Calculated properties

Formula & Symmetry & Case & measured & Method & Remark & Result \\
\hline
V$_3$Te & Pm$\bar{3}$n, no. 223 & - & - & r²SCAN & - & density 8.00 g/cm³; energy above competing phases 130 meV/atom; cohesive energy 4.26 eV/atom; states at Fermi level 0.61 per eV per atom \\
YZn3Ga & I4mm & - & - & r2SCAN+rVV10 & - & elongation of the equilibrium shape 1; flatness of the equilibrium shape 1.031; share of the equilibrium shape on its main form of face 43 %; mean surface energy of the equilibrium shape 1.47 J/m²; formation energy of a 5 nm particle -0.263 eV per atom; sphericity of the equilibrium shape 0.95 \\
YHfSn & P4/nmm, no. 129 & - & - & r²SCAN & - & density 8.28 g/cm³; energy above competing phases 17 meV/atom; cohesive energy 5.21 eV/atom; states at Fermi level 0.57 per eV per atom \\
YZrNi$_2$ & P2$_1$/m, no. 11 & - & - & r²SCAN & - & net magnetic moment 0.0 μB per atom \\
Co$_3$CdN & Pm$\bar{3}$m, no. 221 & - & - & r²SCAN & - & shear modulus 96 GPa; Young's modulus 249 GPa \\
cesium aluminate & Fd$\bar{3}$m, no. 227 & - & - & PBEsol & - & calculated band gap 4.4 eV \\
Mg4Al3Ru(HPO4)4(PO4)4·8H2O & P1 & - & - & r²SCAN & - & volume 10 Å³ per atom \\
TbPdAs & Pnma & - & - & r²SCAN & - & shear modulus 55 GPa; Young's modulus 142 GPa \\
Ca3Al2P4 & C2/c & - & - & HSE06 with spin-orbit coupling where it matters, at 300 K & - & density-of-states mass of the holes in HSE06 0.49 mₑ \\
CeBi2O4Se & P4/mmm & - & - & HSE06 & - & calculated band gap 1.1 eV \\
ZrSnTe4 & Cmc21 & - & - & r2SCAN+rVV10 & - & net magnetic moment 0.0 μB per atom \\
BaCd$_2$O$_3$ & Pmmn, no. 59 & neutral cadmium vacancy & - & r²SCAN & - & change of the net moment by a vacancy 0.48 μB \\
ZnMnO$_3$ & R$\bar{3}$, no. 148 & - & - & r2SCAN+rVV10 & - & density 5.79 g/cm³; energy above competing phases 3 meV/atom; cohesive energy 4.67 eV/atom \\
CaY2O4 & Fd-3m & - & - & an estimate of Ce³⁺'s light (r2SCAN+U ΔSCF and a learned potential's force constants, scaled to measurement) & - & estimated energy of Ce³⁺'s 5d-4f emission 2.42 eV \\
KNi$_4$Sb$_2$ & R$\bar{3}$m, no. 166 & - & - & r²SCAN & - & volume 19 Å³ per atom \\
Ti4GaC2 & Cmcm & - & - & RPBE & - & adsorption energy of N by RPBE -2.05 eV \\
Cu$_2$SnSe$_2$S & Cc, no. 9 & - & - & r2SCAN+rVV10 & - & formation energy -0.3 eV per atom \\
AuGa15Bi8P8 & C2 & - & - & r2SCAN+rVV10 & - & bulk modulus 63 GPa \\
NiSnF$_4$ & P$\bar{1}$, no. 2 & - & - & r2SCAN+U & - & shear modulus 32 GPa; Young's modulus 74 GPa \\
(331) Gd$_2$Al$_3$ surface & Fdd2, no. 43 & - & - & r²SCAN & on the second side of (331), O next to Gd, H to Al and Gd & energy of H2O's fragments side by side in r2SCAN -2.84 eV \\
Ti6Si2B & P-62m & (21-30) surface & - & PBEsol & - & surface energy 2.6 J/m² \\
(20$\bar{1}$) RuGe$_2$ surface & C2/m, no. 12 & - & - & RPBE & - & adsorption energy of CO by RPBE -0.45 eV; adsorption energy of COOH by RPBE -0.29 eV; adsorption energy of CO less that of COOH by RPBE -0.16 eV \\
Ca$_3$Mn$_2$O$_7$ & Cmc2$_1$, no. 36 & - & - & r2SCAN+U & - & net magnetic moment 0.0 μB per atom \\
NaAsS$_2$ & P2$_1$/c, no. 14 & - & volume = 23.00 Å³/atom (diffraction) & r2SCANh & - & volume 24 Å³ per atom \\